First-principles data

Li2PdI6, Mg substituting for Li in a sheet, 1 in 8; PBEsol; work function Φ 5.31 eV
AsSb7Sc6Y2 [No. 44]; HSE06; calculated band-gap energy 0.00 eV
GaSb3Zr2 [No. 115], neutral Zr antisite on the Sb site (9-fold site), 24-atom supercell; SCAN+rVV10; DOS within ~0.4 eV of EF 0.511 states/eV per atom
Co7Cu [No. 44]; PBEsol; bulk modulus B 232 GPa
AgIrSc2 [No. 123]; r2SCAN; DOS within ~0.4 eV of EF 0.574 states/eV per atom
Ni6PdPt2(100) [No. 136], d_slab = 11.5 Å; PBEsol; calculated band-gap energy 0.00 eV
thoreaulite (O6SnTa2); HSE06; a 17.27 Å; b 4.866 Å; cell length c 5.566 Å; interaxial angle β in the conventional cell 91.59 °
NiO3Sr [No. 186]; PET-OMAD-S+D3(BJ) (machine-learned potential); second-order elastic constant C11 182.9 GPa; second-order elastic constant C12 59.40 GPa; second-order elastic constant C13 24.33 GPa; second-order elastic constant C33 207.3 GPa; second-order elastic constant C44 -4.18 GPa
MoAs2 [C2/m]; PBEsol; volume per atom 16.6 Å³ per atom [experiment: MoAs2 (C2): volume = 16.77 Å³/atom (diffraction)]
Cd6S5Se [No. 1], substitutional As impurity at the S site (site 2 of 3), 1/15 substitution; RS-DDH; calculated energy gap between occupied and unoccupied states 1.038 eV; cell spin magnetic moment 1 μB; maximum spin magnetic moment on a single atom 0.270 μB
mcbirneyite (Cu3O8V2); PBEsol; DOS within ~0.4 eV of EF 0.320 states/eV per atom; near-EF spin polarization -37.36 %; maximum spin magnetic moment on a single atom 0.505 μB
As6Ga5In3P2 [No. 5], neutral Ga-site vacancy (site 1 of 4), 32-atom host supercell, chemical potentials taken from the elemental phases; r2SCAN; defect formation enthalpy ΔHf 3.87 eV